BaMg2Si2 (I4/mmm): theory against experiment

Lattice constant a
- calculated, PBEsol: 4.606 Å
- calculated, r²SCAN: 4.654 Å
- expt.: 4.65 Å (ThCr2Si2 type)

Volume
- calculated, SCAN+rVV10: 23.47 Å³/atom
- calculated, PET-OMAD-S (machine-learned potential): 23.25 Å³/atom
- calculated, MACE-MPA-0 (machine-learned potential): 23.92 Å³/atom
- calculated, vdW-DF: 24.99 Å³/atom
- calculated, r²SCAN+rVV10: 23.65 Å³/atom
- calculated, PBEsol: 23.22 Å³/atom
- calculated, r²SCAN: 23.86 Å³/atom
- calculated, PBE: 23.98 Å³/atom
- calculated, optB86b-vdW: 23.58 Å³/atom
- calculated, LDA: 22.62 Å³/atom
- calculated, optB88-vdW: 24.07 Å³/atom
- calculated, r²SCAN+SOC: 23.85 Å³/atom
- calculated, SevenNet-l3i5 (machine-learned potential): 24.07 Å³/atom
- expt.: 23.98 Å³/atom (diffraction)

Lattice constant c
- calculated, PBEsol: 10.95 Å
- calculated, r²SCAN: 11.01 Å
- expt.: 11.09 Å (ThCr2Si2 type)